GW (G0W0 from PBE) predicts that Cd4 Ge1 O8 Si1 (space group P2/m) (+2.4% (010) biaxial strain, out-of-plane dimension fixed) has a calculated electronic band gap of 1.31 eV. r2SCAN predicts that CoPdGe2Si2 (space group R-3m) (on the lattice of RuPdGe2Si2) has an electronic DOS in a window of about ±0.2 eV centered on the Fermi energy of 0.276 states/eV per atom. r2SCAN gives Hg1 Mg7 S6 Se2 (space group P3m1) a mean atomic volume of 23.9 Å3/atom. HSE06 gives Al4 Co1 Pt1 Rh2 (space group R-3m) (-2% biaxial strain parallel to (0001)) a magnetization M of 0.23 μB/atom. r2SCAN gives Al1 Cu5 Ni2 (space group C2/m) a ΔH_f of -0.13 eV per atom. r²SCANh predicts that Cd2 O6 Sn3 Zn1 (space group P4mm) has a calculated smallest direct gap of 1.694 eV. PBEsol gives Mn1 Ni2 Pt1 W2 (space group P4mm) (remark: not the ground state; without LO-TO splitting) a maximum zone-center phonon frequency (no LO-TO splitting) of 286 1/cm. Experiment gives unstrained LiO (P63/mmc) a volume of 8.37 Å³/atom (diffraction). HSE06 predicts that hexagonal LiO (space group P63/mmc) (+0.75% uniaxial strain parallel to [1-100]) has a mean atomic volume of 8.1 Å3/atom. LDA predicts that Co1 Na2 Se2 (space group Ibam) (all spins aligned parallel) has a magnetization M of 0.20 μB/atom. WC predicts that BaLaMn2S5 (space group P4/mmm) (at 8 GPa) has an electronic DOS in a window of about ±0.2 eV centered on the Fermi energy of 0.371 states/eV per atom, a spin polarisation near the Fermi level of -17.92 %, a highest spin magnetic moment among all atomic sites of 2.848 Bohr magnetons, a magnetocrystalline anisotropy per atom (positive favours an easy axis over an easy plane) of -0.020 meV/atom, a MCA energy density (+ easy axis, − easy plane) of -0.172 MJ/m³ and an orbital moment m_orb of the most strongly magnetic element of 0.017 Bohr magnetons. LDA gives Cl4 Cu1 Sr1 (space group I4/mcm) (remark: doubtful: it includes the strain energy of another functional's geometry) a ΔH_f of -1.72 eV per atom. HSE06 predicts that W2Ti (space group Cmcm) (on the lattice of W2Mo) has a calculated electronic band gap of 0.00 eV. SevenNet-l3i5+D3(BJ) (machine-learned potential) predicts that C46H26Br6N8O12 (space group P-1) (remark: without LO-TO splitting) has a maximum zone-center phonon frequency (no LO-TO splitting) of 3356 1/cm. r2SCAN gives GaAlP2 (space group Pmm2) a density of 3.232 g/cm3, an average nearest-neighbor distance ⟨d_NN⟩ of 2.364 Å, a lattice parameter a of 3.864 Å, a cell parameter along the b axis of 3.864 Å, a unit-cell parameter c of 16.37 Å and an average distance from the P site to its 4 nearest neighbors of 2.365 Å. r2SCAN gives Fe2AsTe (space group P63/mmc) (remark: doubtful: it relaxed to a cell whose proportions differ from the given one's by over 8%) a wavenumber of the lowest-lying optical phonon at the Brillouin zone centre (negative if imaginary) of -284.7 1/cm. rVV10 gives Cu3 Nb2 S8 (space group P-3m1) a magnetization M of 0.17 μB/atom. AM05 gives Cu1 Ni2 (space group P-3m1) (+1.5% biaxial strain parallel to (0001)) a magnetization M of 0.29 μB/atom. HISS predicts that Co1 Ni2 Ru1 Si8 (space group R-3m) (at a pressure of 6 GPa) has an electronic DOS in a window of about ±0.4 eV centered on the Fermi energy of 0.189 states/eV per atom. HSE06+D3(BJ) predicts that C7H9N (space group Fdd2) has a calculated smallest direct gap of 5.266 eV. PBEsol gives Al2 Ru1 Ti1 (space group F-43m) (+2.25% (111) biaxial strain, out-of-plane dimension fixed) an energy difference ΔE with respect to the unstrained lattice of 17.59 meV/atom and an avg. in-plane stress (+ = tension) of 8.388 GPa. PBEsol gives Fe2AgMg3 (space group P4/mmm) a mean atomic volume of 15.6 Å3/atom. PBEsol predicts that Co1 S7 Sc1 Y3 (space group P63) has a magnetization M of 0.08 μB/atom. BLYP+D3 gives LuAgS2 (space group I41md) (at 6 GPa) (remark: doubtful) a mean atomic volume of 19.5 Å3/atom. vdW-DF2 predicts that Ag2 Cl6 K1 P1 (space group R3) (+1% biaxial strain parallel to (0001)) has a CBM effective mass of 0.84 m_0.